Crystal & Symmetry & Functional & Remark & Enthalpy of formation [eV/atom] & lab value \\
\hline
barium zinc fluoride & No. 36 & revTPSS & - & -3.06 & - \\
PbFCl-type bismuth oxybromide & - & r²SCAN+D4 & - & -1.28 & formation enthalpy = -297 kJ/mol \\
α-potassium bifluoride & No. 140 & HSE06+D3 & - & -2.43 & formation enthalpy = -927.7 kJ/mol (298.15 K) \\
Li2SiO3 & Cmc21 & SCAN & - & -2.76 & formation enthalpy = -1648.1 kJ/mol (298 K) \\
Na2ZnSn2S6 & Fdd2 & DFT-LDA & - & -0.71 & - \\
orthorhombic osmium diboride & - & revPBE+D3 & - & -0.25 & - \\
niobium iron antimonide & No. 216 & r²SCAN & - & -0.25 & - \\
rock salt yttrium antimonide & - & DFT-LDA & - & -1.25 & formation enthalpy = -50 kcal/mol, or -1.08 eV/atom (NaCl type) \\
intermetallic TiFe & No. 221 & r²SCAN-L & - & -0.37 & formation enthalpy = -45 kJ/mol, or -0.233 eV per atom (at 298 K, by solution calorimetry) \\
silver dimolybdate & No. 2 & GGA-PBE & it relaxed far from the starting structure & -1.46 & - \\
Heusler SnMnNi$_{2}$ & No. 225 & MACE-MPA-0 (a learned potential that was trained on PBE), at its own relaxed structure and not DFT's & - & -0.17 & formation enthalpy = -118.8 kJ/mol (298 K, direct reaction calorimetry) \\
chalcopyrite copper aluminum ditelluride & - & BLYP & - & -0.49 & - \\